HISS gives Cd2HgZn2S5 [R3m] an average electron effective mass of 0.18 m_e.
optB86b-vdW gives Ir5In [P-62m] (at the lattice parameters of Pt5In) a calculated band gap E_g of 0.0 eV.
N12 gives zinc-blende CdSe [F-43m] (+1.5% uniaxial strain parallel to [110]) a strain energy of 0.807 meV per atom and a longitudinal stress in uniaxial tension (+) or compression (−) of 0.693 GPa.
DFT (PBEsol) predicts that Hf3C [Immm] (at the lattice parameters of Ti3C) has a calculated band gap E_g of 0.0 eV.
hybrid DFT (HSE06) gives Cu2HgSiSTe2Se [Cm] a calculated minimum direct band gap of 1.099 eV.
DFT (PBEsol) gives Ru3As2P10 [P1] (remark: doubtful) a static dielectric constant ε_0 of 23.
DFT (r2SCAN) predicts that In4NPAs2 [P3m1] (-1.5% biaxial strain in the (10-10) plane) has a c lattice constant of 13.27 Å, a crystallographic density D_x of 5.660 g/cm3, a mean NN distance of 2.422 Å, a shortest bond length from In to its first coordination sphere of 2.154 Å, a maximum first-shell bond length around indium of 2.620 Å and a strain component in the direction normal to (10-10) of 1.494 %.
hybrid DFT (HSE06) gives Na2Bi2O2SSe [P4mm] (-0.75% uniaxial strain parallel to [001]) a calculated band gap E_g of 1.6 eV.
DFT (r2SCAN) predicts that CuCNSe [P63mc] has a crystallographic density D_x of 3.580 g/cm3, a mean NN distance of 1.508 Å, a length of lattice vector a of 4.016 Å, a c lattice constant of 11.19 Å and a mean first-shell distance at the Se site of 1.823 Å.
PET-MAD-S 1.6 (machine-learned potential) predicts that Hg2SiTe4 [I-42m] has an elastic constant C44 of 19.54 GPa, a Poisson's ratio (Voigt–Reuss–Hill average) of 0.298, a polycrystalline longitudinal elastic wave velocity v_l of 2.509 km/s, a polycrystalline transverse sound velocity of 1.347 km/s and a Debye temperature from elastic constants of 137.2 K.
DFT (r2SCAN) gives YScC [P2/m] (+2.4% uniaxial strain parallel to [010]) a length of lattice vector a of 5.945 Å, a unit-cell parameter b of 3.575 Å, a c lattice constant of 6.075 Å, a crystallographic density D_x of 3.899 g/cm3, a mean NN distance of 2.347 Å and a shortest bond length from Sc to its first coordination sphere of 2.269 Å.
BEEF-vdW gives ScIn2Ga2N5 [Imm2] a V/N of 14 Å3/atom.
PBEsol+D4 gives rock-salt ZnO (-0.5% uniaxial strain parallel to [111]) (remark: without LO-TO splitting) a maximum zone-center phonon frequency (no LO-TO splitting) of 245 1/cm. When unstrained ZnO (P63mc) is measured, the highest zone-centre phonon is 551.7 cm⁻¹ (single crystal, 10 K, inelastic neutron scattering).
DFT (PBEsol) gives NbWRu6Si4 [I4/mmm] a bulk modulus of 284 GPa.
PET-MAD-S 1.6 (machine-learned potential) gives LiInTe2 [R-3m] a V/N of 27 Å3/atom.
DFT (LDA) gives Ti3AlC [Pm-3m] an E_form of -0.6 eV per atom.